Computed values

Formula, Space group, Case, experiment, Method, Remark, Result
InBNP, R3m, -, -, PET-OMAD-S (machine-learned potential), -, bulk modulus 131 GPa
WAlCO, P3m1, cell parameters taken from AlWCN, -, DFT (PBEsol), -, "resistivity times mean free path, ρλ (in the basal plane) 12.24 10⁻¹⁶ Ω m²; resistivity times mean free path, ρλ (along c) 25.39 10⁻¹⁶ Ω m²"
fluorite-type In2Pt, -, -, -, DFT (PBE), -, density of states within about 0.2 eV of the Fermi level 0.396 states/eV per atom; mean Fermi velocity 10.99 10⁵ m/s
wurtzite BeO, P63mc, -, -, DFT (PBEsol), -, mean electron mass 0.59 m_e
TiSiO4 (titanium orthosilicate), I-4m2, +1.2% axial strain in the [110] direction, -, PET-OMat-S (machine-learned potential), -, volume 10.4 Å³/atom
α-elemental tin, Fd-3m, under an applied pressure of 0.5 GPa, Sn (Fd-3m) at ambient pressure: volume 34.19 Å³/atom (diffraction), DFT (r2SCAN), -, volume 35.0 Å³/atom
B2 ruthenium monoaluminide, Pm-3m, "biaxially strained by -3% in the (001) plane, cell otherwise fixed", -, DFT (r2SCAN), -, "resistivity times mean free path, ρλ (in the basal plane) 5.284 10⁻¹⁶ Ω m²; resistivity times mean free path, ρλ (along c) 5.436 10⁻¹⁶ Ω m²; energy relative to the unstrained cell 41.05 meV/atom; mean in-plane stress, positive in tension -17.79 GPa"
ordered Mg0.5Zn0.5O, P-4m2, +0.8% (100) biaxial strain, -, PW91, -, mean electron mass 0.25 m_e
TiH2 (titanium dihydride), I4/mmm, cell parameters taken from HfH2, -, DFT-LDA, -, elastic Debye temperature 561.9 K
Ir (iridium), -, -, volume 14.15 Å³/atom (diffraction), DFT (PBE), -, volume 14.5 Å³/atom
In2BAs2Sb, I-4m2, -, -, DFT (PBEsol), -, lowest optical phonon at the zone centre (negative if imaginary) 32.00 cm⁻¹
rutile SnO2, P42/mnm, +1.5% biaxial strain in the (001) plane, "unstrained SnO2 (P42/mnm): band gap 3.6 eV (300 K, optical)", HSE06@PBE, -, computed band gap 2.57 eV
B6P (boron subphosphide), R-3m, +2.4% (0001) biaxial strain, -, DFT (r2SCAN), -, "energy relative to the unstrained cell 15.55 meV/atom; mean in-plane stress, positive in tension 12.27 GPa"
Mg2Si, Fm-3m, -1.2% uniaxial strain along [111], unstrained Mg2Si (Fm-3m): volume 21.34 Å³/atom (diffraction), DFT (PBE), -, volume 21.5 Å³/atom
Al2CuAu, P2/m, -, -, DFT (PBEsol), without LO-TO splitting, top optical phonon 361 cm-1
VZrC2, R-3m, -, -, DFT (PBEsol), -, density 6.488 g/cm³; mean distance to the nearest neighbour 2.162 Å; lattice constant a 3.113 Å; lattice constant c 15.20 Å; mean distance from the Zr site to its 6 nearest neighbours 2.282 Å
ordered AlP0.5Sb0.5, P3m1, -, -, PET-OMAD-S (machine-learned potential), -, bulk modulus 62 GPa
rhombohedral Sb, R-3m, at 1.5 GPa, -, DFT (PBEsol), -, change in volume -3.223 %
zinc-blende SiGe, F-43m, -0.5% biaxial strain in the (001) plane, -, DFT (PBEsol), -, "hole mass (harmonic mean over directions) 0.149 m_e; shear modulus (Hill average) 57.68 GPa; Young's modulus (Hill average) 140.6 GPa; energy relative to the unstrained cell 0.519 meV/atom; mean in-plane stress, positive in tension -0.736 GPa"
NbNaS2, P6_3/mmc, -1.5% axial strain in the [0001] direction, -, DFT (PBEsol), -, hole mass (harmonic mean over directions) 0.613 m_e
NiB, Cmcm, -0.8% biaxial strain in the (100) plane, unstrained NiB (Cmcm): volume 8.02 Å³/atom (diffraction), PET-OMAD-S (machine-learned potential), -, volume 7.8 Å³/atom
gamma-MoC, P-6m2, -0.75% uniaxial strain along [11-20], -, PET-OMat-S (machine-learned potential), -, volume 10.3 Å³/atom
delta-TiCu, P4/mmm, -, "a = 3.14, c = 2.856 Å (diffraction); TiCu (amorphous): density 6.25 g/cm³", DFT (PBEsol), -, density 6.757 g/cm³; mean distance to the nearest neighbour 2.685 Å; lattice constant a 2.685 Å; lattice constant c 3.797 Å; mean distance from the Cu site to its 12 nearest neighbours 2.685 Å
Na4HI3, Pm-3m, -, -, MS2, doubtful, hole mass (harmonic mean over directions) 2.568 m_e